Formula & Symmetry & Case & Method & Remark & Result & lab value \\
\hline
RhCaAs & P213 & - & DFT (r2SCAN) & - & a-axis length 6.367 Å; calculated density 5.607 g cm⁻³; average nearest-neighbor distance 2.592 Å; shortest bond length from Ca to its first coordination sphere 3.099 Å; longest Ca–X distance (X = first-shell neighbor) 3.905 Å & - \\
AgCuC8N6 & Cm & - & r²SCAN+D3(BJ) & doubtful & a-axis length 10.97 Å & - \\
Li5HCl4 & I4/mmm & ε_[110] = +1%, uniaxial & hybrid DFT (HSE06) & - & a-axis length 3.544 Å; c-axis lattice parameter 24.89 Å; calculated density 1.886 g cm⁻³; average nearest-neighbor distance 2.300 Å; shortest bond length from H to its first coordination sphere 2.048 Å; longest H–X distance (X = first-shell neighbor) 2.048 Å & - \\
ScV2Ga4 & I4/mmm & at 8 GPa & DFT (PBEsol) & - & a-axis length 6.305 Å; c-axis lattice parameter 5.028 Å; calculated density 7.074 g cm⁻³; average nearest-neighbor distance 2.536 Å; average distance from the V site to its 10 nearest neighbors 2.582 Å & ScV2Ga4 (I4/mmm) at ambient pressure: a = 6.432, c = 5.216 Å (experimental value quoted from Grin et al.) \\
AlZn2Au4 & I4/mmm & +1.6% (001) biaxial strain & DFT (r2SCAN) & - & a-axis length 6.104 Å; c-axis lattice parameter 6.440 Å; calculated density 13.09 g cm⁻³; average nearest-neighbor distance 2.692 Å; shortest bond length from Zn to its first coordination sphere 2.692 Å; longest Zn–X distance (X = first-shell neighbor) 2.692 Å & - \\
C2ZnN2 & I-42d & at 4 gigapascals & HSE06+D3 & - & a-axis length 8.675 Å; c-axis lattice parameter 7.987 Å; calculated density 2.595 g cm⁻³; average nearest-neighbor distance 1.312 Å; shortest bond length from N to its first coordination sphere 1.154 Å; longest N–X distance (X = first-shell neighbor) 1.154 Å & C2ZnN2 (phase not stated) at ambient pressure: density = 1852 kg/m³ (298 K) \\
Co2CuFeLa4Ge8 & Cm & -4.5% (001) biaxial strain & DFT (r2SCAN) & - & a-axis length 8.276 Å; b-axis lattice constant 8.105 Å; c-axis lattice parameter 9.024 Å; calculated density 7.744 g cm⁻³; average nearest-neighbor distance 2.550 Å; shortest bond length from La to its first coordination sphere 3.091 Å & - \\
Mg3La3Pt2Pd & P-62m & - & DFT (r2SCAN) & - & a-axis length 7.703 Å; c-axis lattice parameter 4.140 Å; calculated density 7.698 g cm⁻³; average nearest-neighbor distance 2.926 Å; shortest bond length from Mg to its first coordination sphere 2.749 Å; longest Mg–X distance (X = first-shell neighbor) 3.488 Å & - \\
Co3RuMoNb & R3m & - & DFT (r2SCAN) & - & a-axis length 4.739 Å; c-axis lattice parameter 12.29 Å; calculated density 9.728 g cm⁻³; average nearest-neighbor distance 2.519 Å & - \\
LaGa2 & P6/mmm & -3.6% biaxial strain in the (11-20) plane & DFT (PBEsol) & - & a-axis length 4.202 Å; c-axis lattice parameter 4.210 Å; calculated density 6.990 g cm⁻³; average nearest-neighbor distance 2.671 Å; shortest bond length from Ga to its first coordination sphere 2.420 Å; longest Ga–X distance (X = first-shell neighbor) 2.481 Å & unstrained LaGa2 (C32, P6/mmm): a = 4.32, c = 4.427 Å \\
lead sulfide & Amm2 & - & hybrid DFT (HSE06) & - & a-axis length 4.115 Å; c-axis lattice parameter 8.585 Å; calculated density 6.122 g cm⁻³; average nearest-neighbor distance 2.731 Å; shortest bond length from Pb to its first coordination sphere 2.727 Å; longest Pb–X distance (X = first-shell neighbor) 3.239 Å & PbS (Fm-3m): density = 7.5 g/cm³ (300 K) \\
ZrHf3O8 & R-3m & at 15 gigapascals & DFT (r2SCAN) & - & a-axis length 3.511 Å; c-axis lattice parameter 34.40 Å; calculated density 10.24 g cm⁻³; average nearest-neighbor distance 2.143 Å; shortest bond length from Hf to its first coordination sphere 2.139 Å; longest Hf–X distance (X = first-shell neighbor) 2.148 Å & - \\
Co3V & P63/mmc & -1.5% (0001) biaxial strain & DFT (r2SCAN) & - & a-axis length 4.850 Å; c-axis lattice parameter 12.09 Å; calculated density 9.214 g cm⁻³; average nearest-neighbor distance 2.405 Å; shortest bond length from V to its first coordination sphere 2.423 Å; longest V–X distance (X = first-shell neighbor) 2.500 Å & unstrained Co3V (P63/mmc): a = 5.032, c = 12.27 Å (diffraction) \\
Ni2GeO4 & Fd-3m & at 2.5 GPa & hybrid DFT (HSE06) & - & a-axis length 8.196 Å; calculated density 6.129 g cm⁻³; average nearest-neighbor distance 1.850 Å; shortest bond length from Ni to its first coordination sphere 2.052 Å; longest Ni–X distance (X = first-shell neighbor) 2.052 Å; ΔV/V0 -1.174 % & Ni2GeO4 (spinel, Fd-3m) at ambient pressure: a = 8.221 Å \\
HfTaTeSSe2 & C2/m & +0.8% biaxial strain in the (010) plane & r²SCAN+D3(BJ) & - & a-axis length 12.67 Å; b-axis lattice constant 7.205 Å; c-axis lattice parameter 8.981 Å; calculated density 7.529 g cm⁻³; average nearest-neighbor distance 2.600 Å; shortest bond length from Te to its first coordination sphere 2.802 Å & - \\
HfVBr6 & P-31m & spins parallel & rev-vdW-DF2 & - & a-axis length 6.587 Å; c-axis lattice parameter 6.315 Å; calculated density 4.961 g cm⁻³; average nearest-neighbor distance 2.609 Å & - \\
PbSe & Pm-3m & at 6 GPa & DFT (r2SCAN) & - & a-axis length 3.652 Å; calculated density 9.757 g cm⁻³; average nearest-neighbor distance 3.163 Å; shortest bond length from Pb to its first coordination sphere 3.163 Å; longest Pb–X distance (X = first-shell neighbor) 3.163 Å; ΔV/V0 -8.731 % & PbSe (Fm-3m) at ambient pressure: density = 8.1 g/cm³ (300 K) \\
SnCa6Sr6Si5 & P-6 & +1.5% (0001) biaxial strain & DFT (r2SCAN) & - & a-axis length 8.272 Å; c-axis lattice parameter 9.678 Å; calculated density 2.969 g cm⁻³; average nearest-neighbor distance 3.226 Å; shortest bond length from Sn to its first coordination sphere 3.231 Å; longest Sn–X distance (X = first-shell neighbor) 3.509 Å & - \\
Hg3SeTe2 & I-4m2 & at 2 gigapascals & DFT (PBEsol) & - & a-axis length 4.484 Å; c-axis lattice parameter 18.79 Å; calculated density 8.230 g cm⁻³; average nearest-neighbor distance 2.715 Å; shortest bond length from Te to its first coordination sphere 2.776 Å; longest Te–X distance (X = first-shell neighbor) 2.777 Å & - \\
C6Cl4O2 & P21/c & at 4.5 gigapascals & r²SCAN+D3(BJ) & - & a-axis length 8.091 Å; b-axis lattice constant 5.102 Å; c-axis lattice parameter 8.369 Å; calculated density 2.461 g cm⁻³; average nearest-neighbor distance 1.414 Å; shortest bond length from C to its first coordination sphere 1.212 Å & C6Cl4O2 (P21/c): a = 8.575, b = 5.69, c = 8.7 Å (single crystal, 100 K, single-crystal X-ray diffraction, on the paper's own axes) \\
digadolinium carbide & R-3m & ε_[0001] = -3%, uniaxial & DFT (PBEsol) & - & a-axis length 3.603 Å; c-axis lattice parameter 17.74 Å; calculated density 8.159 g cm⁻³; average nearest-neighbor distance 2.467 Å; shortest bond length from C to its first coordination sphere 2.467 Å; longest C–X distance (X = first-shell neighbor) 2.467 Å & - \\
Co12Mo2WTa & P-6m2 & - & DFT (r2SCAN) & - & a-axis length 5.075 Å; c-axis lattice parameter 8.187 Å; calculated density 11.49 g cm⁻³; average nearest-neighbor distance 2.474 Å; shortest bond length from W to its first coordination sphere 2.528 Å; longest W–X distance (X = first-shell neighbor) 2.538 Å & - \\
PdRh2Ir4Cr & P-4m2 & - & DFT (PBEsol) & - & a-axis length 3.789 Å; c-axis lattice parameter 7.590 Å; calculated density 17.27 g cm⁻³; average nearest-neighbor distance 2.643 Å & - \\
Ca4Ti3O10 & I4/mmm & - & hybrid DFT (HSE06) & - & a-axis length 3.841 Å; c-axis lattice parameter 27.15 Å; calculated density 3.846 g cm⁻³; average nearest-neighbor distance 2.048 Å; shortest bond length from Ti to its first coordination sphere 1.910 Å; longest Ti–X distance (X = first-shell neighbor) 1.967 Å & - \\
HfRu2Cu & P4/mmm & at 12 GPa & DFT (r2SCAN) & - & a-axis length 3.855 Å; c-axis lattice parameter 3.734 Å; calculated density 13.29 g cm⁻³; average nearest-neighbor distance 2.683 Å; shortest bond length from Ru to its first coordination sphere 2.683 Å; longest Ru–X distance (X = first-shell neighbor) 2.726 Å & - \\
MoTi4Si3 & Cmmm & at 8 gigapascals & DFT (r2SCAN) & - & a-axis length 5.559 Å; b-axis lattice constant 11.46 Å; c-axis lattice parameter 3.545 Å; calculated density 5.467 g cm⁻³; average nearest-neighbor distance 2.632 Å; shortest bond length from Si to its first coordination sphere 2.613 Å & - \\
Al8As3Sb5 & R3m & R3m ordered phase, 25% dissimilar pairs & hybrid DFT (HSE06) & - & a-axis length 4.233 Å; c-axis lattice parameter 83.03 Å; calculated density 4.057 g cm⁻³; average nearest-neighbor distance 2.555 Å & - \\
Ti3Re8Al & P3m1 & +3% biaxial strain in the (0001) plane & DFT (r2SCAN) & - & a-axis length 5.302 Å; c-axis lattice parameter 8.143 Å; calculated density 13.90 g cm⁻³; average nearest-neighbor distance 2.671 Å; shortest bond length from Al to its first coordination sphere 2.947 Å; longest Al–X distance (X = first-shell neighbor) 3.223 Å & - \\
A15 Nb3Si & Pm-3n & - & DFT (r2SCAN) & - & a-axis length 5.095 Å; calculated density 7.703 g cm⁻³; average nearest-neighbor distance 2.623 Å; shortest bond length from Si to its first coordination sphere 2.848 Å; longest Si–X distance (X = first-shell neighbor) 2.848 Å & a = 5.091 Å (X-ray diffraction); Nb3Si (hexagonal): density = 7.8 g/cm³ \\
TiSeS4 & P2/m & -3.6% biaxial strain in the (100) plane & HSE06+D3 & - & a-axis length 5.931 Å; b-axis lattice constant 3.323 Å; c-axis lattice parameter 5.863 Å; calculated density 3.665 g cm⁻³; average nearest-neighbor distance 2.392 Å; shortest bond length from Se to its first coordination sphere 2.414 Å & - \\
Sn4Ni3 & C2/m & ε_[100] = -1.2%, uniaxial & DFT (r2SCAN) & - & a-axis length 12.04 Å; b-axis lattice constant 4.075 Å; c-axis lattice parameter 5.216 Å; calculated density 8.757 g cm⁻³; average nearest-neighbor distance 2.583 Å; shortest bond length from Sn to its first coordination sphere 2.520 Å & Sn4Ni3 (C2/m): a = 12.214, b = 4.06, c = 5.219 Å (diffraction, on the paper's own axes); unstrained Sn4Ni3 (C2/m): density = 8.64 g/cm³ \\
Cu2AlRh & Pmm2 & -1% (001) biaxial strain & DFT (r2SCAN) & - & a-axis length 2.703 Å; b-axis lattice constant 8.133 Å; c-axis lattice parameter 4.620 Å; calculated density 8.401 g cm⁻³; average nearest-neighbor distance 2.507 Å; shortest bond length from Rh to its first coordination sphere 2.529 Å & - \\